compound & space group & case & method & remark & result & experiment \\
\hline
M'-LuTaO4 & P2/c & (010) surface, 16.2 Å film & PBE & doubtful: it includes the strain energy of another functional's geometry & E_surf 0.62 J/m² & - \\
ordered Ge0.5Si0.5P & Cm, #8 & (0 1 0) surface plane, 8.6 Å film & BLYP & - & vacuum work function 4.66 eV & - \\
rhombohedral Sb & R-3m, #166 & neutral lattice vacancy (Vac(Sb)), 32-atom cell & PBE & doubtful & density of states within about 0.4 eV of the Fermi energy 0.316 states/eV per atom & - \\
KAlTe2 & I4/mcm & (101) surface, 10.7 Å film & PBEsol & - & ionisation energy 4.78 eV & - \\
Ru2FeSn & Fm-3m & (110) surface, 6.5 Å film & PBEsol & - & density of states within about 0.2 eV of the Fermi energy 1.081 states/eV per atom; spin polarisation near the Fermi level 10.52 %; largest local magnetic moment (spin contribution) 2.961 μB & - \\
GaIn2Sb3 & I-4m2, #119 & - & PET-OMat-S (machine-learned potential) & - & elastic modulus C44 26.61 GPa; VRH Poisson's ratio 0.277; HV (empirical estimate) 2.932 GPa; longitudinal wave speed cL in a polycrystal 3.428 km/s; vt (polycrystal) 1.903 km/s; Debye temperature (elastic) 194.2 K & - \\
Zn2PI & P3m1 & - & r2SCAN & - & unit-cell parameter a 4.053 Å; unit-cell parameter c 7.357 Å; calculated density 4.581 g/cc; average nearest-neighbor distance 2.406 Å; mean I–neighbor distance (3 nearest neighbors) 2.778 Å & - \\
CoCuAl2 & - & (110) film, about 10 Å thick, with Sn for the outermost Al & PBEsol & - & computed VBM–CBM gap 0.00 eV & - \\
Ge2SiC & Pmm2 & P substituting for C, 6.25% P & r2SCAN & doubtful: the cells may differ in a second way, such as a distortion that only some of them made, so their differences needn't come from the stated change & density of states within about 0.4 eV of the Fermi energy 0.094 states/eV per atom & - \\
Al2N4ScY & Pmm2, #25 & - & PBE & doubtful & mean electronic dielectric constant ε∞ 8.158; directionally averaged long-wavelength refractive index 2.856 & - \\
AgO & P4_2/mmc, #131 & nitrogen-on-oxygen substitution (N(O)), 12.5% N & PBEsol & - & density of states within about 0.4 eV of the Fermi energy 0.438 states/eV per atom & - \\
Ag3Li3Sn2 & Pmmm, #47 & zinc-on-silver substitution (Zn(Ag)) (site 1 of 3), 8.33% Zn & PBEsol & - & density of states within about 0.4 eV of the Fermi energy 0.308 states/eV per atom & - \\
orthorhombic tridymite (O2Si) & C222_1, #20 & (1 1 0) surface plane, 8.8 Å film & non-SCC DFTB (tight binding) & - & E_surf 0.69 J/m² & O2Si (amorphous): mean surface energy = 0.27 J/m² (surface enthalpy) \\
Al2InN5Sc2 & C2/m, #12 & (1 0 0) surface plane, 4.4 Å film & SevenNet-l3i5 (machine-learned potential) & - & E_surf 2.33 J/m² & - \\
ScCdInO4 & R3m & (11-20) surface, 8.7 Å film & LDA & - & CBM depth below vacuum 4.55 eV & - \\
ordered In0.5Ga0.5N & P3m1, #156 & tin-on-gallium substitution (Sn(Ga)), 1 in 9 & PBEsol & doubtful: it includes the strain energy of another functional's geometry & substitutional energy 1.43 eV & - \\
ITl & I4/mmm, #139 & under +1% of biaxial strain in the (001) plane & PBE & - & unit-cell parameter a 5.089 Å; unit-cell parameter c 7.107 Å & - \\
SnGeSi2O8 & Cmm2 & neutral O vacancy (next to 1 Ge, 1 Si and 1 Sn), 24-atom cell, from the pure elements & MACE-MPA-0+D3(BJ) (machine-learned potential) & - & E_f 5.19 eV & - \\
FK & Fm-3m, #225 & (1 1 0) surface plane, 7.5 Å film & HSE06@PBE & - & ionisation energy 7.43 eV & FK (Fm-3m): ionisation energy = 10.44 eV (photoelectric threshold) \\
LuBiAl2O6 & R3 & - & revPBE & - & me* 0.46 m₀ & - \\
GeLi2SSe2 & Cc, #9 & - & PBEsol & - & me* 0.39 m₀ & - \\
Nb2CN & P-6m2 & (11-20) surface, 6.0 Å film & PET-OMAD-S (machine-learned potential) & - & E_surf 2.72 J/m² & - \\
LaRhSi3 & I4mm, #107 & (1 0 0) surface plane, 6.4 Å film & r2SCAN & doubtful & density of states within about 0.2 eV of the Fermi energy 0.400 states/eV per atom & - \\
AuCu3Sn4 & C2/m & (010) surface, 10.7 Å film & r2SCAN & - & density of states within about 0.2 eV of the Fermi energy 0.322 states/eV per atom & - \\
anatase HfO2 & - & - & HSE06@PBE & - & computed minimum direct band gap 6.510 eV & HfO2 (monoclinic, P21/c): smallest direct gap = 5.61 eV (powder, 300 K, diffuse reflectance) \\
AlCd2GaS14Y6 & P3, #143 & - & mBJ & - & computed VBM–CBM gap 3.05 eV & - \\
AlO6PbScSn & R3, #146 & - & HSE06 & - & computed VBM–CBM gap 3.60 eV & - \\
GeSc2SnTe5 & Cm, #8 & - & PW91 & doubtful: it includes the strain energy of another functional's geometry & ΔHf -0.72 eV/atom & - \\
Na2Zn & I4/mcm, #140 & - & MACE-MPA-0 (machine-learned potential) & doubtful: it relaxed to a cell whose proportions differ from the given one's by over 8% & atomic volume 27.2 Å^3/atom & - \\
InB2Sb3 & Imm2 & (100) surface, 3.9 Å film & PET-OMAD-S (machine-learned potential) & - & E_surf 0.62 J/m² & - \\
Li2Te4Zn3 & P-43m, #215 & - & PBEsol & - & ΔHf -0.58 eV/atom & - \\
trigonal Te & - & - & PBE+D3(BJ) & - & calculated density 6.619 g/cc; average nearest-neighbor distance 2.918 Å; unit-cell parameter a 4.308 Å; unit-cell parameter c 5.975 Å; mean Te–neighbor distance (2 nearest neighbors) 2.918 Å & density = 6.23 g/cm³ (A8, X-ray), a = 4.457, c = 5.929 Å (trigonal, 300 K) \\